Computed values

| Crystal | Space group | System | measured | Functional | Result |
|---|---|---|---|---|---|
| tetragonal AlB2P2As | I-4m2 | +0.5% axial strain in the [001] direction | - | GGA-PBEsol | energy relative to the unstrained cell 0.239 meV/atom; uniaxial stress, positive in tension 1.051 GPa |
| delafossite CuAlO2 | R-3m | -3% biaxial strain in the (0001) plane | - | LDA | energy relative to the unstrained cell 21.49 meV/atom; mean in-plane stress, positive in tension -12.72 GPa |
| w-BN | P63mc | at 2.5 GPa | - | GGA-PBEsol | mean electron effective mass 0.41 electron masses |
| tetragonal KLiSe | P4/nmm | - | volume = 24.62 Å³/atom (diffraction) | PET-OMAD-S (machine-learned potential) | volume 23.8 Å³ per atom |
| tetragonal Ti2IrAl | P4/mmm | - | - | GGA-PBEsol | lowest optical phonon at the zone centre (negative if imaginary) 129.5 cm⁻¹ |
| NaCl | - | - | bulk modulus = 24 GPa (NaCl structure, 298 K, adiabatic) | GGA-PBEsol | bulk modulus 26 GPa |
| ZnTe | - | +1% (001) biaxial strain | unstrained ZnTe (F-43m): electron mobility = 330 cm²/(V s) (300 K, highest reported); unstrained ZnTe (zinc blende, F-43m): hole mobility = 100 cm²/(V s) (approximate) | PBEsol on HSE06 bands + spin-orbit coupling | electron mobility at 300 K (mean over directions) 1415 cm²/(V s); electron mobility at 300 K (in the strained plane, on average) 1412 cm²/(V s); electron mobility at 300 K (normal to the strained plane) 1421 cm²/(V s); hole mobility at 300 K (mean over directions) 186.4 cm²/(V s); hole mobility at 300 K (in the strained plane, on average) 168.1 cm²/(V s); hole mobility at 300 K (normal to the strained plane) 223.2 cm²/(V s) |
| D022 VAl3 | - | - | - | LDA | density of states within about 0.2 eV of the Fermi level 0.211 states/eV per atom; mean Fermi velocity 2.151 10⁵ m/s |
| AgTiS2 | P-3m1 | - | - | RPBE | formation energy -0.78 eV per atom |
| NaCl-type ScAs | - | - | volume = 20.39 Å³/atom (diffraction) | GGA-PBEsol | volume 19.8 Å³ per atom |
| TaInS2 | P-6m2 | - | - | r²SCAN | density of states within about 0.2 eV of the Fermi level 0.341 states/eV per atom; mean Fermi velocity 5.119 10⁵ m/s |
| cubic CdO | Fm-3m | +2.4% axial strain in the [111] direction | unstrained CdO (NaCl type, Fm-3m): a = 4.71 Å; unstrained CdO (halite type, Fm-3m): density = 8.21 g/cm³ | r²SCAN | lattice constant a 4.719 Å; density 8.121 g/cm³; mean distance to the nearest neighbour 2.360 Å; shortest distance from Cd to its first shell of neighbours 2.360 Å; longest distance from Cd to its first shell of neighbours 2.360 Å; mean transverse strain -0.797 % |